DFT results

alpha-caesium chloride, (001)-plane biaxial strain: +1.5%; DFT-LDA; ε(0): 8; vs lab value: unstrained CsCl (Pm-3m): static permittivity 7.2 (table mostly at 300 K)
hexagonal ordered W0.5Mo0.5Te2 (P-6m2); PBE+D3(BJ) (remark: doubtful); ε(0): 19
tetragonal cerium(IV) oxide (I41/amd); DFT (PBE); ε(0): 23; vs lab value: CeO2 (Fm-3m): static permittivity 26 (bulk)
monoclinic zinc tungsten oxide (P2/c), uniaxial strain ε = -1.5% along [100]; DFT (PBEsol); ε(0): 18; vs lab value: unstrained ZnWO4 (P2/c): static permittivity 15 (microwave permittivity)
Al2ScN3 (P3m1); r2SCAN meta-GGA; ε(0): 10
magnesite (magnesium carbonate); r2SCAN meta-GGA; ε(0): 7; vs lab value: static permittivity 6.61 (powder, coaxial line at 900 MHz)
Ga3AlAs4 (P3m1); DFT (PBEsol) (remark: doubtful); ε(0): 15
cubic ordered Mg0.75Cd0.25S (P-43m), (111)-plane biaxial strain: -1.5%; DFT (PBEsol); ε(0): 7
SbTaC2 (R3m); PBE+D3(BJ); ε(0): 15
rhombohedral Sn3S2Se4 (R3), under an applied pressure of 1 GPa; PBE+D3(BJ) (remark: doubtful); ε(0): 21
tetragonal Cu2CN2 (I4/mmm); DFT (PBEsol) (remark: doubtful); ε(0): 17
trigonal ordered GaP0.5As0.5 (P3m1), (0001)-plane biaxial strain: -3%; DFT (PBEsol) (remark: doubtful); ε(0): 13
α-lithium metaaluminate, ε_biax = +2.4% in the (0001) plane, all other strains zero; DFT (PBEsol); ε(0): 13
tetragonal ordered Hf0.5Zr0.5GeO4 (I-4m2), (001)-plane biaxial strain: -4.5%; DFT (PBEsol); ε(0): 16
tetragonal ordered Cd0.25Mg0.25Zn0.5Se (P-42m); DFT (PBE) (remark: doubtful); ε(0): 10
tetragonal KLi2BN2 (I4/mmm), ε_biax = +1.5% in the (110) plane, all other strains zero; DFT-LDA; ε(0): 13
wurtzite AlN (P63mc), -1.5% biaxial strain in the (11-20) plane; DFT (PBE); ε(0): 9; vs lab value: unstrained AlN (hexagonal, P63mc): static permittivity 8.5
hexagonal magnesium monosulfide (P63mc), ε_biax = +2% in the (0001) plane, all other strains zero; DFT (PBEsol); ε(0): 7; vs lab value: unstrained MgS (rock salt, Fm-3m): static permittivity 11
rhombohedral yttrium monoaluminate (R32), uniaxial strain ε = -3% along [0001]; DFT (PBEsol); ε(0): 19; vs lab value: unstrained YAlO3 (Pnma): static permittivity 15.7 (at 10 GHz)
rhombohedral barium titanium oxide (R3m), under an applied pressure of 15 GPa; DFT (PBE) (remark: doubtful); ε(0): 622; vs lab value: BaTiO3 (trigonal, R3m) at ambient pressure: static permittivity 500 (173 to 203 K, approximate, below 1e8 Hz)
zinc-blende aluminum monophosphide, fixed GaP cell; DFT-LDA; ε(0): 10; vs lab value: unstrained AlP (F-43m): static permittivity 9.8 (300 K)
rhombohedral ordered Ga0.5Al0.5P (R3m), (0001)-plane biaxial strain: -3.6%; DFT (PBEsol); ε(0): 11
InGaO3 II; DFT (PBEsol); ε(0): 13
tetragonal magnesium ditantalate (P42/mnm), under an applied pressure of 12 GPa; DFT (PBEsol); ε(0): 26; vs lab value: MgTa2O6 (P42/mnm) at ambient pressure: static permittivity 28 (powder, microwave dielectric measurement)
LiTaO3 (Cmcm); DFT (PBE); ε(0): 9; vs lab value: LiTaO3 (R3c): static permittivity 41
cubic Hf3GeO8 (P-43m); DFT (PBE); ε(0): 21
Li3N (P6/mmm), +1% biaxial strain in the (0001) plane; DFT (PBE) (remark: doubtful); ε(0): 11; vs lab value: unstrained Li3N (P6/mmm): static permittivity 6 (along c, infrared reflectivity)
MgCdS2 (P3m1), on the lattice of MgCdSe2; DFT (PBE); ε(0): 10
tetragonal CaFCl (P4/nmm), (001)-plane biaxial strain: +1.5%; DFT-LDA; ε(0): 10
trigonal BeCdZnSe3 (P3m1); DFT (PBEsol) (remark: doubtful); ε(0): 10
Zn2SSe (P3m1), -1.5% biaxial strain in the (0001) plane; DFT (PBE); ε(0): 10
anatase-type zirconium oxide, uniaxial strain ε = +1.5% along [001]; DFT (PBEsol); ε(0): 15; vs lab value: unstrained ZrO2 (phase not stated): static permittivity 25